First-principles data

When Ag<sub>6</sub>CaIn<sub>2</sub>Sr<sub>3</sub> in No. 6 is calculated with r2SCAN, the volume is 26.0 Å³ per atom.
When Al<sub>2</sub>PdPt in No. 123 (on the lattice of Mg2PtPd) is calculated with TM, the calculated band gap is 0.00 eV.
When BaMgLa2O5 in Immm is calculated with r2SCAN, the lowest optical phonon at the zone centre (negative if imaginary) is 15.04 cm⁻¹, the mean electronic relative permittivity is 4.207 and the long-wavelength refractive index (mean over directions) is 2.051.
In experiments on Ca2SnO4 (Pbam), the band gap is 5.05 eV. When calcium orthostannate (Ca<sub>2</sub>SnO<sub>4</sub>) in No. 55 is calculated with HSE06, the calculated band gap is 4.50 eV.
We ran r²SCAN+rVV10 on AlMn<sub>3</sub>Si<sub>2</sub> in No. 65 (on the lattice of Mn3Ga2Al) and found that its net magnetic moment is 1.30 μB per atom.
We ran rVV10 on Br<sub>3</sub>HgLi in No. 12 (-1% biaxial strain in the (001) plane) and found that its lowest optical phonon at the zone centre (negative if imaginary) is 13.94 cm⁻¹.
Experimentally, Al2Se3 (Cc) has a formation enthalpy of -569 kJ/mol (298 K, thermochemical tables). We ran RPA@r²SCAN on aluminum selenide (Al<sub>2</sub>Se<sub>3</sub>) in No. 9 and found that its formation energy is -1.08 eV per atom.
When TiCo2Pt in P4/mmm is calculated with EAM (force field) (remark: doubtful: it relaxed to a cell whose proportions differ from the given one's by over 8%), the elastic constant C44 is 100.5 GPa, the Poisson's ratio (Hill average) is 0.356, the longitudinal speed of sound in a polycrystal is 4.968 km/s, the transverse speed of sound in a polycrystal is 2.349 km/s and the elastic Debye temperature is 331.5 K.
When AlGa3S4 in C2 is calculated with LDA, the hole mass (harmonic mean over directions) is 0.501 m_e.
When Cd<sub>5</sub>La in No. 191 is calculated with PET-OMat-S (machine-learned potential), the bulk modulus is 54 GPa.
Measurements on GaO6Y3 (Cmc21) find a band gap of 5.49 eV (powder, UV-visible absorption). We ran HSE06 on GaO<sub>6</sub>Y<sub>3</sub> in No. 36 and found that its calculated band gap is 5.49 eV.
We ran HSE06 on AlF<sub>6</sub>Ni in No. 12 (on the lattice of PtAlF6) and found that its largest spin moment on one atom is 0.970 μB.